{"compound": "Li2Si2O5", "space_group": "Imm2, #44", "method": "r²SCAN", "net magnetization [μ_B/atom]": 0.00}
{"compound": "ScPt2Ga4", "space_group": "P6_3/mmc, #194", "method": "r²SCAN", "net magnetization [μ_B/atom]": 0.00}
{"compound": "CsB12N12(N3)", "space_group": "P1, #1", "method": "r²SCAN", "bulk modulus B0 [GPa]": 90}
{"compound": "GdFeNi2", "space_group": "R-3m, #166", "method": "r²SCAN", "ΔHf [eV/atom]": -0.24}
{"compound": "Mg2Hg2Te3I2", "space_group": "I-4m2, #119", "method": "r²SCAN+rVV10", "shear modulus of elasticity [GPa]": 9, "Young modulus [GPa]": 25}
{"compound": "Ti3O5", "space_group": "C2/m, #12", "method": "r²SCAN", "shear modulus of elasticity [GPa]": 96, "Young modulus [GPa]": 247}
{"compound": "(01-1) LiBe5NOF12 surface", "space_group": "P1, #1", "method": "r²SCAN+rVV10", "remark": "perhaps lowered by a distortion", "surface energy γ [J/m^2]": 0.55}
{"compound": "Li3Se4", "space_group": "P-6m2", "system": "gap: HSE06, wavelength: 193, period: 100, width: 30, height: 150", "method": "Meep, on r²SCAN+D4", "wire-grid polarizer extinction ratio at 193 nm [dB]": 33.7, "WGP transmittance at 193 nm [%]": 25}
{"compound": "Ni5Si3", "space_group": "P6_3/mcm, #193", "method": "r²SCAN", "λep⟨(ħω)²⟩ in r²SCAN, including any correction for spin–orbit coupling [meV²]": 150, "Allen–Dynes logarithmic average frequency [meV]": 16.4}
{"compound": "Ca2SiO3(CN2)", "space_group": "P-62m, #189", "system": "(10-10) surface plane", "method": "r²SCAN", "surface energy γ [J/m^2]": 0.79}
{"compound": "ordered ZnGe0.5Si0.5As2", "space_group": "P222_1, #17", "method": "HSE", "mean atomic volume [Å^3/atom]": 22.2}
{"compound": "MoBO3", "space_group": "R-3c, #167", "method": "r²SCAN+U, with HSE06's ε∞", "static k value": 7.4}
{"compound": "Hg2GeSe4", "space_group": "I-4", "system": "carriers: holes", "method": "PBEsol, with HSE06's band energies", "μh (best axis, full matrix elements) [cm²/(V s)]": 71, "μp in the basal plane of a uniaxial (tetragonal, trigonal or hexagonal) crystal [cm²/(V s)]": 71, "μp ∥ c (uniaxial crystal) [cm²/(V s)]": 55, "hole weighted mobility μw (mobility × DOS mass^(3/2)) [cm²/(V s)]": 28, "hole transport relaxation time τh [fs]": 26, "magnitude of the Seebeck coefficient at a hole concentration of 10¹⁸ cm⁻³ in that model [μV K⁻¹]": 450}
{"compound": "Ti2NbAlC2", "space_group": "P6_3/mmc, #194", "method": "GGA-PBEsol", "mean atomic volume [Å^3/atom]": 12.8}
{"compound": "Na2HgSiS4", "space_group": "I-4", "method": "r²SCAN+rVV10", "bulk modulus B0 [GPa]": 34}
{"compound": "delafossite CuFeO2", "space_group": "R-3m, #166", "system": "temperature: 300", "method": "Boltzmann equation in r²SCAN+U", "remark": "without scattering by spins", "average lattice thermal conductivity at 300 K (r2SCAN+U) [W/m-K]": 22.6, "r2SCAN+U BTE phonon thermal conductivity κph in the direction of poorest heat conduction at 300 K [W/m-K]": 16.97, "ratio of maximum to minimum directional lattice thermal conductivity at 300 K from the Boltzmann transport equation with r2SCAN+U": 2.00, "experiment": "thermal conductivity = 8.6 W/(m K) (301 K)"}